Calculations on Al2O3 (space group C2/m) with DFT-PBEsol (remark: without LO-TO splitting) yield an ω_max(Γ) of 854 cm⁻¹. As measured, Al2O3 (corundum, R-3c) has a highest zone-centre phonon of 751 cm⁻¹ (ceramic, Raman backscattering). With DFT-PBEsol, we obtain for MgCN2 (space group R-3m) (+2% biaxial strain parallel to (0001), zero out-of-plane strain) (remark: without LO-TO splitting) an ω_max(Γ) of 2118 cm⁻¹. Calculations on Mo2Ti3Mn (space group R-3m) (in the Ta2Ti3Mn lattice) with hybrid DFT (HSE06) (remark: without LO-TO splitting) yield an ω_max(Γ) of 390 cm⁻¹. With DFT-PBEsol, we obtain for delafossite ScCuO2 (space group R-3m) (under biaxial strain of +0.5% in the (11-20) plane) (remark: without LO-TO splitting) an ω_max(Γ) of 684 cm⁻¹. With DFT-PBEsol, we obtain for zinc-blende ZnSe (-1.5% uniaxial deformation along [111]) (remark: without LO-TO splitting) an ω_max(Γ) of 215 cm⁻¹. Experiment gives unstrained ZnSe (zinc blende, F-43m) a highest zone-centre phonon of 205 cm⁻¹ (powder, 300 K, Raman scattering). Calculations on Ag2ZnSiO4 (space group Pc) (+3% biaxial strain parallel to (001), zero out-of-plane strain) with hybrid DFT (HSE06) (remark: without LO-TO splitting) yield an ω_max(Γ) of 891 cm⁻¹. Calculations on Cs2CdTe2 (space group Ibam) with DFT-PBEsol (remark: without LO-TO splitting) yield an ω_max(Γ) of 155 cm⁻¹. Calculations on CoIr3Sb4Te4 (space group R3) (under biaxial strain of +1.2% in the (0001) plane) with hybrid DFT (HSE06) (remark: without LO-TO splitting) yield an ω_max(Γ) of 241 cm⁻¹. Calculations on Ag2MnPbSe4 (space group I-42m) with hybrid DFT (HSE06) (remark: without LO-TO splitting) yield an ω_max(Γ) of 211 cm⁻¹. Calculations on ordered In0.2Al0.8P0.4As0.6 (space group R3m) with DFT (r2SCAN) (remark: without LO-TO splitting) yield an ω_max(Γ) of 442 cm⁻¹. With HISS, we obtain for L21 ZrRu2Sn (under biaxial strain of +1% in the (001) plane) (remark: without LO-TO splitting) an ω_max(Γ) of 236 cm⁻¹. With PET-OMAD-S (machine-learned potential), we obtain for CaYS2 (space group P6_3/mmc) (remark: without LO-TO splitting) an ω_max(Γ) of 300 cm⁻¹. With DFT (r2SCAN), we obtain for AgCu8 (space group I4/mmm) (under biaxial strain of +0.8% in the (001) plane) (remark: without LO-TO splitting) an ω_max(Γ) of 251 cm⁻¹. With DFT-PBEsol, we obtain for ZnAlSbTe (space group R3m) (-1% uniaxial deformation along [1-100]) (remark: without LO-TO splitting) an ω_max(Γ) of 321 cm⁻¹. With EAM (force field), we obtain for Zr3Co (space group Cmcm) ([010]–[001] shear strain: +0.75%) (remark: doubtful: it relaxed to a cell whose proportions differ from the given one's by over 8%; without LO-TO splitting) an ω_max(Γ) of 237 cm⁻¹. Calculations on Zr2IrNi3 (space group R-3m) with DFT-PBEsol (remark: without LO-TO splitting) yield an ω_max(Γ) of 333 cm⁻¹. With rVV10, we obtain for Li2MgBr4 (space group Cmmm) ([100]–[001] shear strain: +0.75%) (remark: without LO-TO splitting) an ω_max(Γ) of 335 cm⁻¹. With PET-OMat-S (machine-learned potential), we obtain for Ca2Zn2O2SeTe (space group P3m1) (remark: without LO-TO splitting) an ω_max(Γ) of 560 cm⁻¹. Calculations on Be3Hg2ZnS6 (space group P3m1) with DFT (r2SCAN) (remark: without LO-TO splitting) yield an ω_max(Γ) of 647 cm⁻¹. With DFT-PBEsol, we obtain for Nb2MoNi (space group P4/mmm) (remark: without LO-TO splitting) an ω_max(Γ) of 251 cm⁻¹. Calculations on V4CrMo3 (space group Fmmm) with DFT-PBEsol (remark: without LO-TO splitting) yield an ω_max(Γ) of 315 cm⁻¹. With hybrid DFT (HSE06), we obtain for ordered Mg0.25Cd0.75S0.75Se0.25 (space group P3m1) (under 2 GPa) (remark: without LO-TO splitting) an ω_max(Γ) of 334 cm⁻¹. With hybrid DFT (HSE06), we obtain for PbSb2O6 (space group C2/m) (remark: without LO-TO splitting) an ω_max(Γ) of 779 cm⁻¹. Calculations on Cu2CdSiSe4 (space group Pmn2_1) ([100]–[001] shear strain: +2.25%) with hybrid DFT (HSE06) (remark: without LO-TO splitting) yield an ω_max(Γ) of 428 cm⁻¹. With PET-OMat-S (machine-learned potential), we obtain for Rb2H2Te (space group C2/c) (remark: without LO-TO splitting) an ω_max(Γ) of 4176 cm⁻¹. Calculations on BaAu3B2 (space group P6/mmm) with DFT-PBEsol (remark: without LO-TO splitting) yield an ω_max(Γ) of 410 cm⁻¹. With DFT-PBEsol, we obtain for ordered Sc0.25In0.25Al0.5N (space group C2/m) (under biaxial strain of -0.8% in the (100) plane) (remark: without LO-TO splitting) an ω_max(Γ) of 662 cm⁻¹. With PET-OMat-S (machine-learned potential), we obtain for Rh2PdZn3 (space group P4/mmm) (under biaxial strain of +1% in the (100) plane) (remark: without LO-TO splitting) an ω_max(Γ) of 211 cm⁻¹. Calculations on LuTaAs2 (space group P6_3/mmc) with DFT-PBEsol (remark: without LO-TO splitting) yield an ω_max(Γ) of 248 cm⁻¹. Calculations on Ca2YGa3 (space group P4/mmm) with DFT-PBEsol (remark: without LO-TO splitting) yield an ω_max(Γ) of 191 cm⁻¹. With DFT (LDA), we obtain for HfZnGa2 (space group P4/mmm) (remark: without LO-TO splitting) an ω_max(Γ) of 225 cm⁻¹. Calculations on TaAsO (space group P2_1/c) with SevenNet-0 (machine-learned potential) (remark: doubtful: it relaxed to a cell whose proportions differ from the given one's by over 8%; without LO-TO splitting) yield an ω_max(Γ) of 512 cm⁻¹.